Calculations on antifluorite Li2Se [Fm-3m] with r2SCAN+SOC yield a calculated minimum vertical band gap of 3.977 eV.
Experiment gives bulk InSe (P63/mmc) a band gap of 1.28 eV. With r2SCAN, we obtain for a sheet of beta-InSe [P63/mmc] (2 layers) a calculated minimum vertical band gap of 1.569 eV.
With PBE, we obtain for TiGe₂O₆ [No. 5] (remark: doubtful) a directionally averaged hole effective mass (harmonic mean) of 4.412 mₑ.
Calculations on a Hᵢ⁰ center in WMoSe₄ [No. 164] (36 atoms per supercell, pure elements as reference) with r2SCAN (remark: doubtful: it includes the strain energy of another functional's geometry) yield a formation energy of 1.37 eV.
With LDA, we obtain for the CoAs (001) surface [No. 62] (11.7 Å thick film) an electronic DOS in a window of about ±0.2 eV centered on the Fermi energy of 0.532 states/eV per atom and a maximum local spin moment of 0.001 μ_B.
With LDA, we obtain for L12 Fe3Ni [Pm-3m] an electronic DOS in a window of about ±0.2 eV centered on the Fermi energy of 1.702 states/eV per atom, a mean Fermi velocity ⟨vF⟩ of 2.226 10⁵ m/s, a spin polarisation near the Fermi level of 31.11 % and a maximum local spin moment of 1.648 μ_B.
With LDA, we obtain for the GaBSb₂ (112̄0) surface [No. 160] (6.0 Å thick film) a vacuum work function of 4.13 eV.
With MACE-MPA-0 (machine-learned potential), we obtain for HfAuGa [No. 187] an E_f of -0.52 eV/atom.